Computed values

## SiBr4 (P21/c), +0.5% biaxial strain in the (100) plane
HSE06@PBE results
calculated E_gap: 5.3 eV

## hexagonal CdK₂Sb₂Zn (P6̄m2)
r²SCAN results
G_Hill: 17.87 GPa
Young's modulus E in the Hill approximation: 43.57 GPa
elastic constant C11: 82.23 GPa
elastic constant C12: 28.69 GPa
elastic constant C13: 7.74 GPa

## cubic cesium lead fluoride, +2% (001) biaxial strain, out-of-plane dimension fixed
WC results
calculated E_gap: 2.9 eV

## rhombohedral AuLi₃Sb₂Sr (R3m)
LDA results
V/N: 21 Å3/atom

## tetragonal HfO₈TiZr₂ (I4̄)
PBEsol results
E_f: -3.5 eV/atom

## cubic antimony (Sb) (Pm3̄m)
PBEsol results
V/N: 28 Å3/atom
expt.: volume 31.55 Å³/atom (diffraction)

## orthorhombic Ge₄Si (Imma), biaxial ε_∥ = -2%, (010) plane
PBE results
V/N: 23 Å3/atom

## orthorhombic GeSSeSn (Pmc2₁), biaxial ε_∥ = -1%, (001) plane
HSE06@PBE results
calculated E_gap: 0.8 eV

## orthorhombic AuCu₂PdSn₂ (Fmm2)
PBE results
a: 5.657 angstrom
b-axis lattice constant: 5.662 angstrom
lattice constant c: 13.44 angstrom
theoretical density: 10.30 g/cm3
mean nearest-neighbour (NN) spacing: 2.696 angstrom

## monoclinic Si₄TiW₂Zr (Pm), biaxial ε_∥ = -0.75%, (001) plane
PBE results
V/N: 15 Å3/atom

## monoclinic HfNb₃O₈ (C2/m)
r²SCAN results
theoretical density: 6.753 g/cm3
mean nearest-neighbour (NN) spacing: 2.039 angstrom
a: 9.744 angstrom
b-axis lattice constant: 6.095 angstrom
lattice constant c: 4.846 angstrom
lattice angle β of the conventional cell: 90.78 degrees

## CsCu2I3 (Cmcm), +1.5% biaxial strain in the (010) plane
r²SCAN results
maximum first-shell Cs–neighbour separation r_max: 4.124 angstrom